Zr₂CSe (space group #166), neutral interstitial N, 28 atoms/cell by DFT-PBE → density of states within about 0.4 eV of the Fermi energy 0.310 states/eV per atom
Pt₂SSe₂Te (space group #156), atomically thin sheet, 3 monolayers by PBE+D3(BJ) → average nearest-neighbor distance 2.531 Å, separation of the outermost nuclei along the surface normal 26.87 Å, mean layer spacing 9.649 Å
4H-PbI₂, atomically thin sheet, thickness 1 layer by GLLB-SC → theoretical VBM–CBM gap 4.28 eV [lab value: PbI2 (P63mc): optical gap = 2.58 eV (nanostructure, 3 layers, 3 nm, 4 K, exciton photoluminescence peak wavelength)]
HfZrO4 (space group P-4m2), neutral Li interstitial, 24-atom cell by DFT-PBEsol (remark: doubtful) → total spin magnetic moment of the cell 0.293 μ_B, maximum local spin moment 0.044 μ_B
In2Ga2AlP5 (space group R3m) by DFT-r2SCAN (remark: doubtful: it includes the strain energy of another functional's geometry) → formation energy per atom -0.47 eV/atom
ZrSnSe4 (space group Imma), (110) surface, 8.2 Å film by DFT-PBE → surface energy per unit area 0.22 J/m^2
HfTiGe₂Si₂ (space group #5) by PET-OMat-S (machine-learned potential) (remark: without LO-TO splitting) → highest optical phonon frequency at Γ 347 cm^-1
Ge₃Si₃N₈ (space group #146), neutral N vacancy defect (next to 2 Ge and 1 Si), 28-atom supercell, elemental reference states by DFT-PBEsol (remark: doubtful: it includes the strain energy of another functional's geometry) → E_f 3.26 eV
L11 NiCu, (101̄0) surface plane, 3.6 Å thick film by DFT-PBEsol → density of states within about 0.2 eV of the Fermi energy 1.280 states/eV per atom, spin polarisation near the Fermi level -65.83 %
Ta₃Nb₂C₅ (space group #12), neutral Nb vacancy defect, 30 atoms/cell by DFT-PBEsol → density of states within about 0.4 eV of the Fermi energy 0.284 states/eV per atom
4H-ZnS (space group P63mc), Au substituting for Zn (site 1 of 2), 1 in 16 by PBEsol+D3(BJ) (remark: doubtful: it includes the strain energy of another functional's geometry) → substitution energy 2.72 eV
CdHgTe₂ (space group #160) by rSCAN (remark: doubtful: it includes the strain energy of another functional's geometry) → formation energy per atom -0.37 eV/atom
Ta₂O₅ (space group #65), N on the O site (site 3 of 3), 20% N doping, +0.8% biaxial strain in the (001) plane by B3LYP+D3(BJ)-ATM (remark: doubtful) → total spin magnetic moment of the cell 0.500 μ_B, maximum local spin moment 0.314 μ_B
InGaSe₂ (space group #160), atomically thin sheet, 2 monolayers by HSE06@PBE → theoretical direct band gap 1.725 eV
rock-salt TiC, neutral Ti vacancy defect, 32-atom simulation cell, Ti-rich chemical potentials by DFT (LDA) (remark: doubtful: it includes the strain energy of another functional's geometry) → E_f 9.30 eV
ZrTiO₄, film, in (100) orientation,, t ≈ 8 Å, outermost O atoms replaced with S by PBE+U → E_vac − E_CBM 4.09 eV
ScRuP (space group P-62m), neutral Sc vacancy, 27-atom cell by DFT-PBEsol → mean radial shift ⟨Δr⟩ of the defect's first neighbours (negative if inward) -0.011 Å, maximum displacement of a host atom from its unrelaxed position 0.270 Å
Al3As2Sb (space group Cm), neutral Sb-on-Al antisite (next to 3 As and 1 Sb), 30-atom cell by DFT-PBE → mean radial shift ⟨Δr⟩ of the defect's first neighbours (negative if inward) 0.271 Å, maximum displacement of a host atom from its unrelaxed position 0.370 Å
V₂MnFe (space group #123) by DFT-PBEsol → lattice parameter a 2.839 Å, length of lattice vector c 5.649 Å, density 7.758 g/cm^3, average nearest-neighbor distance 2.450 Å, minimum distance between any two atoms 2.446 Å
InNa₃O₂ (space group #47), neutral In vacancy defect, 24-atom supercell, elemental reference states by DFT-PBE → E_f 0.49 eV
In₅Ga₃Se₅S₃ (space group #1), neutral Ga vacancy defect (site 1 of 3), 32 atoms/cell by PBE+D3(BJ) (remark: doubtful: the moment doesn't fit the electron count, so bands are partly filled on this k-mesh) → total spin magnetic moment of the cell 0.555 μ_B, maximum local spin moment 0.028 μ_B
SnSi2Ge3 (space group Imm2), (010) surface, 12.1 Å film, hydrogen-capped by LAK (remark: doubtful: it includes the strain energy of another functional's geometry) → surface formation energy with respect to the bulk and H₂ molecules 0.150 J/m^2
Nb8As3P5 (space group Cm), neutral P-on-Nb antisite (site 7 of 8), 32-atom cell, from the pure elements by DFT-r2SCAN → E_f 4.58 eV
ZnO (space group P42/mnm), (100) surface, 8.3 Å film by DFT-r2SCAN → average nearest-neighbor distance 1.886 Å, geometric slab thickness excluding atomic radii 6.025 Å, minimum distance between any two atoms 1.844 Å